[PET-MAD-S 1.6 (machine-learned potential)] ZrVW (Imma), -1% biaxial strain in the (001) plane: atomic volume = 17.4 Å³/atom
[r2SCAN] RuIrO4 (P-421m), +3% biaxial strain in the (110) plane: density of states N(E) averaged over approximately E_F ± 0.4 eV = 0.482 states/eV per atom, average of the two in-plane principal stresses (tension taken as positive) = 18.62 GPa
[PET-OMat-S (machine-learned potential)] FeNiB2 (I-4m2), +3.6% biaxial strain in the (100) plane: strain energy = 25.16 meV/atom, average of the two in-plane principal stresses (tension taken as positive) = 13.33 GPa
[vdW-DF-cx] YPb3 (Pm-3m), on the lattice of CaPb3 (remark: doubtful): density of states N(E) averaged over approximately E_F ± 0.2 eV = 0.568 states/eV per atom, Fermi velocity averaged over the Fermi surface = 5.818 10⁵ m/s
[HSE06@PBE] Ga₄TeSe₃ (P3m1, no. 156), +1% biaxial strain parallel to (0001), zero out-of-plane strain: calculated E_g = 0.88 eV
[EAM (force field)] CoAgCu (P3m1): K_0 = 134 GPa
[PBEsol] TaNbP₂ (P3m1, no. 156): atomic volume = 18.8 Å³/atom
[PET-OMat-S (machine-learned potential)] Ti (P6/mmm): Voigt–Reuss–Hill shear modulus = 62.95 GPa, Hill-averaged Young's modulus = 157.6 GPa, elastic stiffness constant C11 = 203.0 GPa, elastic stiffness constant C12 = 85.96 GPa, elastic stiffness constant C13 = 29.14 GPa, elastic stiffness constant C33 = 259.4 GPa [experiment: shear modulus = 60 GPa (polycrystal, resonant ultrasound), Young's modulus = 152 GPa (polycrystal, resonant ultrasound), C11 = 178.9 GPa (300 K, measured polycrystal stiffness), C12 = 90.2 GPa (300 K, measured polycrystal stiffness), C13 = 60.8 GPa (300 K, measured polycrystal stiffness), C33 = 228.4 GPa (300 K, measured polycrystal stiffness)]
[SevenNet-0 (machine-learned potential)] Li2TaNbO6 (R3), +1% biaxial strain in the (0001) plane: strain energy = 1.279 meV/atom, average of the two in-plane principal stresses (tension taken as positive) = 1.824 GPa
[RPBE] PbCdSeTe (R3m, no. 160), under 8 GPa (remark: without LO-TO splitting): highest-frequency Γ mode without LO–TO splitting = 147 cm^-1
[PBE] HfGe₃Si₂N₈ (Pm, no. 6): average Hf-site bond length (4 nearest neighbors) = 2.003 Å
[PBE] MoS₂ (moly disulfide), nanosheet, -0.8% in-plane biaxial strain: valence band maximum below the vacuum level = 5.86 eV
[LDA] Bi2Te (P4/nmm), on the lattice of Sb2Te: density of states N(E) averaged over approximately E_F ± 0.2 eV = 0.601 states/eV per atom
[PBE] InN (indium mononitride) (F4̄3m, no. 216), biaxial ε_∥ = -3%, (001) plane (remark: without LO-TO splitting): highest-frequency Γ mode without LO–TO splitting = 466 cm^-1 [experiment: InN (F-43m): highest zone-centre phonon = 457 cm⁻¹ (film, Raman scattering)]
[r2SCAN] SiGe (P6̄m2, no. 187), +1.6% biaxial strain parallel to (0001), zero out-of-plane strain (remark: without LO-TO splitting): highest-frequency Γ mode without LO–TO splitting = 462 cm^-1 [experiment: Si0.5Ge0.5 (diamond-type random alloy, Fd-3m): highest zone-centre phonon = 490 cm⁻¹ (film, 300 K, Raman scattering)]
[LDA (VWN)] Ag (metallic silver) (Fm3̄m, no. 225): density of states N(E) averaged over approximately E_F ± 0.2 eV = 0.276 states/eV per atom, Fermi velocity averaged over the Fermi surface = 13.88 10⁵ m/s
[PBE] Sc2TiBiO6 (R3): a-axis length = 5.500 Å, unit cell dimension c = 14.56 Å, crystal density = 5.780 g/cc, average nearest-neighbor distance = 2.056 Å
[rSCAN] YTaO4 (P-4m2): harmonic mean of the directional hole effective masses = 1.293 mₑ
[PW91] BiRuFe₂O₆ (R3, no. 146) (remark: not the ground state; doubtful: it includes the strain energy of another functional's geometry): E_form = -1.00 eV/atom
[HSE06] Cd₄P₆ICl (C2, no. 5): calculated direct band gap = 2.287 eV
[LDA] Hf₂TiC₃ (P3̄m1, no. 164): atomic volume = 11.3 Å³/atom
[CHGNet 0.3.0 (machine-learned potential)] SrCu₂As₂ (P3̄m1, no. 164), biaxial ε_∥ = -1.2%, (0001) plane: atomic volume = 20.9 Å³/atom
[PET-OMAD-S (machine-learned potential)] zinc-blende gallium(III) antimonide: atomic volume = 28.5 Å³/atom
[PBE+D3(BJ)] HfSSe (P3m1, no. 156): a-axis length = 3.660 Å, unit cell dimension c = 5.913 Å, crystal density = 7.009 g/cc, average nearest-neighbor distance = 2.583 Å, min. S–1NN distance = 2.540 Å, maximum first-shell bond length around sulfur = 2.540 Å
[PBE] ScAlN₂ (P3m1, no. 156), under 20 GPa: softest optical mode frequency at q = 0 (negative if unstable) = 149.7 cm^-1, mean electronic dielectric constant ε_∞ = 6.108, n_∞ (orientational average) = 2.471, double refraction (n_e − n_o) = 0.130
[PET-OMAD-S+D3(BJ) (machine-learned potential)] In₂GaAl₂N₅ (R3m, no. 160): softest optical mode frequency at q = 0 (negative if unstable) = 57.93 cm^-1
[r2SCAN] TlScSe₂ (R3̄m, no. 166): harmonic mean of the directional hole effective masses = 0.258 mₑ, temperature of fusion (T_fus) = 1365 K
[RPBE] Ni₂PClBr₂, nanosheet, uniaxially strained in-plane by -1.5%, normal to a shortest lattice vector (remark: doubtful): strain energy = 1.114 meV/atom
[PET-OMat-S (machine-learned potential)] CdZnS₂ (P6̄m2, no. 187), initial space group P6̄m2: atomic volume = 22.7 Å³/atom
[PBE] CsLiPb₂Cl₆ (P4/mmm, no. 123), under 4.5 GPa: harmonic mean of the directional hole effective masses = 0.355 mₑ
[PBEsol] CuAu-ordered Ga₂PAs: a-axis length = 3.923 Å, unit cell dimension c = 5.550 Å, crystal density = 4.770 g/cc, average nearest-neighbor distance = 2.388 Å
[r2SCAN] BN (boron nitride) (P6̄m2, no. 187), +1% uniaxial deformation along [112̄0]: calculated E_g = 4.90 eV [experiment: unstrained BN (P-6m2): optical gap = 6.04 eV (deep-UV cryogenic micro-photoluminescence of the exciton)]